First-principles data

1. orthorhombic MgZr2O5 (magnesium zirconium oxide) [Cmcm], (001) surface, 5.2 Å thick film: DFT (PBEsol) surface energy 1.68 J/m²
2. orthorhombic Pt2GeSi(010) surface [Pmc21], 12.2 Å thick film: DFT (PBE) density of states within about 0.2 eV of the Fermi level 0.446 states/eV per atom
3. tetragonal MoCoNiCu intermetallic [I-4m2], (100) surface, 5.4 Å thick film: DFT (PBE) density of states within about 0.2 eV of the Fermi level 1.349 states/eV per atom
4. rhombohedral Mg2SiGeO6 [R3]: DFT (PBE) energy of formation -2.42 eV per atom
5. α-germanium(II) selenide [Pnma], sheet, thickness 1 layer: PBE+rVV10L calculated smallest direct gap 1.098 eV [observed: GeSe (Pnma): smallest direct gap = 1.52 eV (nanostructure, 4 layers, diffuse reflectance)]
6. half-Heusler HfPtGe(110) surface [F-43m], 6.5 Å thick film: PET-MAD-S 1.6 (machine-learned potential) surface energy 2.10 J/m²
7. trigonal In2GaN3 (indium gallium nitride) [P3m1], mercury-on-gallium substitution (site 1 of 2), site fraction 1/6: DFT-LDA lattice constant a 3.415 Å, lattice constant c 16.64 Å, mean distance from the doped site to its 4 nearest neighbours 2.292 Å, change in volume per atom 1.844 %
8. C15 MgZn2, neutral interstitial hydrogen atom, supercell of 24 atoms, under magnesium-rich conditions: DFT (PBE) defect formation energy 0.77 eV
9. tetragonal Na3AsSe4 [P-421c]: DFT-LDA (remark: doubtful: it includes the strain energy of another functional's geometry) energy of formation -0.65 eV per atom
10. B1 cadmium monoxide(001) surface, 7.1 Å thick film: DFT (PBEsol) density of states within about 0.2 eV of the Fermi level 0.071 states/eV per atom
11. hexagonal HfCoGa intermetallic [P-62m], (10-10) surface, 6.0 Å thick film: DFT (PBEsol) surface energy 2.47 J/m²
12. A15 Nb3Ga: DFT (PBEsol) lattice constant a 5.119 Å [observed: a = 5.164 Å (diffraction)]